- CH3C(O)NCH2_ads on rhodium (111): RPBE//rev-vdW-DF2 (remark: the same calculation in rev-vdW-DF2 missed its lab check) adsorption energy E_ads (negative = bound) -1.09 eV, E_form using CH4, NH3, H2O and H2 gases as references 4.26 eV
- the gas-phase dissociative ionization e⁻ + BCl(OH) → B(OH) + Cl⁺ + 2 e⁻: r2SCAN-D4//ωB97X-D3(BJ) (remark: not checked against measurements) reaction threshold energy from thermochemistry at 0 K 16.57 eV
- TaSi2 in P6_222, neutral Si vacancy, with pure silicon as the reservoir for the removed atom: r2SCAN+rVV10 on rescaled r2SCAN geometries (remark: not checked against measurements) formation enthalpy 2.1 eV
- polar orthorhombic (Pca21) ZrO2 with S on 6.25% of the anion sites, at zero stress, Zr32O60S4 supercell without domain walls, tensor axes: 1 long axis, 3 along P (P = 0 in fluorite): HSE06 (remark: not checked against measurements) elastic stiffness constant C11 328 GPa, elastic stiffness constant C22 333 GPa, elastic stiffness constant C33 330 GPa, elastic stiffness constant C23 121 GPa, elastic stiffness constant C13 94 GPa, elastic stiffness constant C12 149 GPa
- first-formed intermediate in the aqueous reaction of H2F3⁻ with the SiO2 model cluster Si(OH)2F-OSi(OH)3 that breaks the silicon–oxygen bond, 3 further explicit waters, etchant at 1 mol/L, associative path; at this point: adduct: B3LYP-D4/C-PCM Si(central)–O(leaving) bond length 1.663 Å
- amorphous indium gallium zinc oxide with an atomic ratio of In:Ga:Zn = 5:1:3, 24 Zn atoms, defect-free, melt-quenched sample 2: r²SCAN (remark: not checked against measurements; a learned potential made the glass) width (standard deviation) of the distribution of initial-state 1s shifts over zinc atoms 0.24 eV, initial-state min(EB) − ⟨EB⟩ for Zn 1s -0.56 eV, initial-state EB,max − ⟨EB⟩ for the Zn 1s level of these atoms 0.56 eV
- reaction CH* → C* + H* on Al/Sc-terminated Al3Sc(111) precovered with 14.6 N per nm², cell cross-section 1.16 nm^2: harmonic transition-state theory on optB88-vdW//rev-vdW-DF2 (remark: the same calculation in rev-vdW-DF2 missed its lab check on clean surfaces' barriers; the surface itself rearranges; the layer rearranges into a higher form than its reference, and a lower one may exist; the layer rearranges into a lower form than its reference; the layer has a lower arrangement that the search missed; the barrier may be too high, as the path starts above the reactants' lowest state; counts from the reactant's rearranged layer; may include a further rebuilding of the surface) lg(k_rev/s⁻¹) at 300 °C, site-normalised, unit coverages -11.5
- SrTiO3 (perovskite), (110) film clamped to the lattice of SrNbO3, space group Cc, pseudocubic axes a ≤ b, single domain at 0 K and fixed strain: LDA (remark: the same calculation in r2SCAN+rVV10 missed its lab check; seems to include a switch that may be irreversible; the cell is polar, so this may be a frozen ferroelectric's response; its symmetry isn't settled; omits the quantum motion that keeps real SrTiO3 non-polar) secant permittivity along the film normal between ±1 MV/cm 220, out-of-plane induced polarization at 1 MV/cm 19.43 μC/cm2, volumetric energy storage density (ESD) at 1 MV/cm applied across the film thickness 3.76 J/cm³
- Cl_O in the TiN(001)–m-ZrO2(010)–TiN(001) capacitor stack with 5.5 surplus O per nm², 2.1 Å from the terminating plane of the electrode at interface 1, local bonding 1 Ti + 2 Zr, density per area 9.2×10¹³ cm⁻²: r²SCAN (remark: one site in one model; not checked against measurements) defect formation energy at the electrode Fermi level, referenced to Cl2 and O2 molecules 3.18 eV
- anatase TiO2 in I4_1/amd, Ru interstitial defect, using elemental reference phases for the atomic chemical potentials: HSE06 (remark: a lower state may be missing; a hybrid suits this metal reservoir poorly; not checked against measurements) formation energy in the +3 charge state with the Fermi level at the valence band maximum -6.72 eV, formation energy in the +2 charge state with the Fermi level at the valence band maximum -4.15 eV
- InGaZnO4 in P2/m, vacancy of O next to interstitial H, with its cations ordered, on the O site with 1 Ga + 3 In neighbours at a mean 2.15 Å, net spin 0 μB at charge +3 and 1 μB at charge +2, in a metastable form at charge +2: HSE06 (remark: one charge is never the lowest (negative U); the pair isn't bound at some charges; an unsure charge correction) configuration coordinate displacement ΔQ for the +3/+2 transition 3.60 amu^½ Å, max. atomic displacement, +3/+2 0.26 Å
- the gas-phase protolysis WF6 + (CH3)2NNH2 → W(CH3N(CH3)NH)F5 + HF: PBE0-D3(BJ)//ωB97X-D3(BJ) (remark: the same calculation in ωB97M-V missed its lab check on transition metals' reaction enthalpies) H(products) − H(reactants) at 298 K -11.5 kJ mol⁻¹
- Ca3Pd in Pnma, lattice parameters ordered b > a > c: r²SCAN a-axis length 7.714 Å, b-axis lattice constant 9.783 Å, c 6.672 Å [experiment: a = 7.699, b = 9.937, c = 6.691 Å (cell quoted from ICSD 619504, on the paper's own axes)]
- amorphous SiO2 surface at a coverage of 4.1 OH per nm², O atom (in CH2O; bonded to C, and to Si of the surface) of reacted HCHO (inserted into a surface Si-O bond), 0.69 nm⁻² coverage: r2SCAN+rVV10 (remark: one small patch, and a learned potential made the glass; the surface is metastable, as it has a lower form; other products may be lower) bond length d(O-C) 1.39 Å, O–Si(surf) bond length 1.63 Å, vertical offset Δz from the highest non-H atom of the pre-adsorption surface -2.2 Å
- Al(OH)F(H2O)–OAl(OH)2(H2O) + H3O⁺(aq) (Al–O acid hydrolysis, Al2O3 cluster model), extra explicit H2O: 3, etchant: 1 mol/L, reaction type: hydrolysis: PBE0-D3(BJ)/SMD//B3LYP-D4 (remark: this method missed its lab check; the metal has fewer neighbors than in many solids, so may react far more easily than its film; the metal may hold too few waters; ωB97M-V's barriers on metals are below measured ones; forms with a further bridge, which can be much lower, were left out) ΔG‡ at 25 °C (maximum rise in G from the reactants or any prior minimum) 56.3 kJ mol⁻¹, log10 of the per-bond transition state theory rate in s⁻¹ at 25 °C in 1 M etchant 2.9
- Mg-doped polar orthorhombic Hf0.5Zr0.5O2 (Pca2₁) with Mg on 3.12% of cation sites and charge-compensating vacancies on 1.56% of O sites, (001)-oriented film at -2% biaxial strain, single Zr16Hf15MgO63 special quasirandom structure: r²SCAN (remark: not checked against measurements) direction-averaged clamped-strain static permittivity 22.1, out-of-plane static relative permittivity of the film, strain-clamped 24.6, average high-frequency dielectric constant ε∞ 4.82, clamped static relative permittivity along a (long axis) 19.0, static dielectric constant along b at fixed strain 22.6, low-frequency dielectric constant along [001], the polar axis, at constant strain 24.6
- otherwise clean Si(001)-2×1, reaction SnH2* → SnH* + H* (decomposition of an adsorbed fragment; the group's H moves to a surface Si atom that is two bonds from its site) bridging the two atoms of one dimer (Si and Si), 2.36 nm² cell: r2SCAN+rVV10 ZPE contribution to the activation energy -0.08 eV
- C atom adsorbed on the Ni/Si-terminated (111) surface of NiSi: r2SCAN+rVV10//rev-vdW-DF2 (remark: the same calculation in rev-vdW-DF2 missed its lab check; the surface itself rearranges) ΔE_form (ref. CH4(g) and H2(g)) 1.93 eV
- an N dangling bond (backed by two Ga and one Al) near the interface of Si3N4 on the polar faces of Al0.25Ga0.75N, 1.0 Å into the Al0.25Ga0.75N from interface 2, the N face, (000-1), of Al0.25Ga0.75N against Si3N4, total charge +1, reaction: N-H + H on an anion → bare N + H2: r²SCAN (remark: one path at one site in one model; the bonds that change differ from those named; the end was held apart, and is no minimum; a doubtful saddle; no saddle lies above both ends; more than one step, with one saddle converged; a lower spin state wasn't relaxed; not checked against measurements) backward barrier 0.00 eV
- gaseous ZnMe(dmae)⁺, doublet, rearranged, cation of: (2-dimethylaminoethoxo)(methyl)zinc: ωB97X-D3(BJ) zero point energy (ZPE) 4.881 eV
- monoclinic HfO2 in P21/c, Hg on Hf's site, net spin 0 μB at charge 0 and 1 μB at charge -1: HISS (remark: a lower electronic state was found; such values missed their lab check) reorganisation energy λ for q = 0, starting at the q = -1 equilibrium geometry 2.41 eV, reorganisation energy λ for q = -1, starting at the q = 0 equilibrium geometry 4.56 eV
- F-terminated m-ZrO2(-111) (18.0 F nm⁻²), ligand transfer F* + Hacac → acac* + HF, which hands acac to a top Zr atom (originally bonded to 5 F and 3 O), 1.33 nm^2 surface supercell: r2SCAN+rVV10 (remark: this method missed its lab check on barriers; the barrier may be largely the molecule's release from another site; the starting site has a lower form; the surface is metastable, as it has a lower form) activation energy from the adsorbed state 1.02 eV, transition-state energy vs. reactants at infinite separation -0.29 eV
- LuCuAs2 in P4/nmm, r2SCAN-relaxed structure: r2SCAN + Boltzmann transport with a constant mean free path (remark: not checked against measurements) transverse orbital magnetoresistance ratio averaged over three axes for field times mean free path of 100 T nm 1.6 %, transverse orbital magnetoresistance ratio averaged over three axes for field times mean free path of 1000 T nm 60 %, longitudinal orbital magnetoresistance Δρ/ρ at Bℓ = 100 T nm, averaged over three axes 0.71 %, longitudinal orbital magnetoresistance Δρ/ρ at Bℓ = 1000 T nm, averaged over three axes 11 %
- O vacancy with added N near the amorphous SiO2/amorphous InGaZnO4 interface, a-InGaZnO4 side of interface 1, d = 3.3 Å: HSE06 (remark: one site in one model; the passivant doesn't stay bonded at the defect; its depth differs with its charge) net spin moment, q = +4 1 μ_B, N–O bond length, the shortest bond of the N atom, in charge state +4 1.342 Å, intrinsic atomic orbital (IAO) partial charge of N in charge state +4 0.09 e, Hirshfeld spin population of the most spin-polarized atom, N, charge state +4 0.62 μ_B
- fluorinated bixbyite In2O3(111), with 3.4 F per nm², reaction In* + 3 F* + 2 Sn(acac)2(g) → In vacancy + InF(acac)2(g) + 2 SnF(acac)(g) at a top In atom (originally bonded to 3 O and 3 F), 1.78 nm² cell: HSE06-D3(BJ)//r2SCAN+rVV10 (remark: r2SCAN+rVV10 missed its lab check on which materials etch) overall reaction energy per removed atom 4.41 eV
- gas-phase reaction Ni(dmap)2 + NH3 → Ni(NH2)(dmap) + Hdmap, dmap: 1-dimethylamino-2-propoxo: r2SCAN-D4//PBE0-D3(BJ) (remark: not checked against measurements; a ground state's spin is unsure) molar enthalpy of reaction, Δ_rH_m, at 298 K 119.2 kJ mol⁻¹
- adsorbed SiH3N(C(CH3)(NCH(CH3)2))(CH(CH3)2) on cobalt (0001): rev-vdW-DF2 (remark: this method missed its lab check on binding energies; some starts fell apart, so it may be short-lived) harmonic-oscillator adsorption free energy at 10 Pa, 200 °C 0.81 eV, harmonic-oscillator adsorption free energy at 10 Pa, 300 °C 1.09 eV, harmonic-oscillator adsorption free energy at 10 Pa, 400 °C 1.36 eV
- aqueous-phase rupture of the Sn–O linkage by H2SO4 in a tin-oxo photoresist modeled as the cluster Sn(CH3)(OH)2-OSn(OH)2CH3, 3 additional explicit water molecules, 1 M preassociated etchant, incoming ligand binds to the metal first: r2SCAN-D4/SMD//B3LYP-D4 (remark: this method missed its lab check; the change with temperature is unreliable; the metal has fewer neighbors than in many solids, so may react far more easily than its film; the metal may hold too few waters; ωB97M-V's barriers on metals are below measured ones; forms with a further bridge, which can be much lower, were left out) base-10 logarithm of the per-bond Eyring rate in s⁻¹ at 80 °C and a pre-associated etchant concentration of 1 mol L⁻¹ 8.4, base-10 logarithm of the per-bond Eyring rate in s⁻¹ at 160 °C and a pre-associated etchant concentration of 1 mol L⁻¹ 9.1
- Ge vacancy near the interface of pseudomorphic Si0.5Ge0.5 on Si(001), 2.1 Å into Si0.5Ge0.5 from interface 1, local environment 2 Ge + 2 Si: TASK (remark: one site in one model; shallow levels aren't counted) lowest-energy charge state with the Fermi level at the Si0.5Ge0.5 valence band edge 0.00 e, lowest-energy charge state with the Fermi level at the Si0.5Ge0.5 CBM -2 e
- Cl substituting for Al at the coincidence interface of RhAl(110) with O-terminated α-quartz SiO2(0001), substituting for Al 0.5 Å from the interface plane, towards the SiO2, one solute atom per 1.25 nm², matched at 10:6 surface cells, rotated by 0°, SiO2 strained by 0.9% and -1.1%: r²SCAN (remark: not checked against measurements; an idealized interface, with no sites tried inside the SiO2; the partner has distorted; a lower structure may exist; a lower, rearranged form isn't counted; the solute relaxes over 1 Å off that site) impurity segregation energy with respect to a substitutional lattice site in bulk RhAl (negative if bound) -2.54 eV
- Si-Cl bond cleavage in SiH2(SiH3)-Cl (cluster model of halogen-etched Si) by aqueous OH⁻, reactants plus 3 explicit H2O, etchant conc. 1 M, direct non-adduct route: r2SCAN-D4/SMD//B3LYP-D4 (remark: this method missed its lab check; rough, as its top isn't a saddle) ΔG‡ at 25 °C (maximum rise in G from the reactants or any prior minimum) 28.3 kJ mol⁻¹, log10 of the per-bond transition state theory rate in s⁻¹ at 25 °C in 1 M etchant 7.8
- c-BN, Zn interstitial defect, net charge +2 e: PBEsol (partly with r2SCAN force constants) + T-matrix (remark: not checked against measurements; the defect's scattering is probably a little low; a weak resonance can come from the cell's size; from a small supercell, whose images affect the defect strongly) phonon-scattering resonance frequency f_res 4.7 THz